Simulation summary

Crystal & Symmetry & measured & Theory & Remark & top zone-centre optical mode [1/cm] \\
\hline
CsO$_{6}$TaW & Ima2 & - & DFT (r2SCAN) & without LO-TO splitting & 971 \\
Al$_{7}$N$_{8}$Sc & Cm & - & hybrid DFT (HSE06) & without LO-TO splitting & 773 \\
K3Li2Cu3Ti4O12 & C2/m & - & r²SCAN+U & without LO-TO splitting & 740 \\
AgAlIn$_{2}$O$_{5}$ & P$\bar{6}$m2 & - & DFT (r2SCAN) & without LO-TO splitting & 717 \\
HgGa2P3H3Te & Cmc21 & - & HSEsol & without LO-TO splitting & 2415 \\
As$_{2}$Li$_{2}$Th & P$\bar{3}$m1 & - & DFT (r2SCAN) & without LO-TO splitting & 349 \\
HgO$_{5}$Ti$_{2}$ & P$\bar{1}$ & - & r²SCANh & without LO-TO splitting & 876 \\
titania & P$\bar{3}$1m & TiO2 (rutile, P42/mnm): highest zone-centre phonon = 826 cm⁻¹ (Raman) & hybrid DFT (HSE06) & without LO-TO splitting & 810 \\